Computed values

At the r²SCAN level, AlRu (P63/mmc) shows a mean atomic volume of 13.8 Å³/atom. Measurements on AlRu (Pm-3m) find a volume of 13.39 Å³/atom (diffraction).
At the GGA-PBEsol level, fcc Pt (at 1.5 GPa) shows a mean atomic volume of 15.0 Å³/atom. Experimentally, Pt (Fm-3m) at ambient pressure has a volume of 15.09 Å³/atom (diffraction).
At the GGA-PBEsol level, Zn2SSe (P-4m2, tetragonal) (+4.5% biaxial strain in the (001) plane) shows a mean atomic volume of 21.3 Å³/atom.
According to GGA-PBEsol, K4HF3 (Pm-3m, cubic) has a mean atomic volume of 19.0 Å³/atom.
At the GGA-PBE level, YLaS2 (P4/mmm, tetragonal) shows a mean atomic volume of 23.4 Å³/atom.
At the PET-OMAD-S (machine-learned potential) level, Pb3BaF8 (Pm-3m, cubic) shows a mean atomic volume of 17.7 Å³/atom.
According to GGA-PBEsol, Y2C (R-3m, rhombohedral) (+3% biaxial strain in the (0001) plane) has a mean atomic volume of 23.4 Å³/atom. When unstrained Y2C (R-3m) is measured, the volume is 22.71 Å³/atom (diffraction).
According to DFT-LDA, CsCl-type RuSc (-0.5% biaxial strain in the (001) plane) has a mean atomic volume of 15.4 Å³/atom. In experiments on unstrained RuSc (Pm-3m), the volume is 16.43 Å³/atom (diffraction).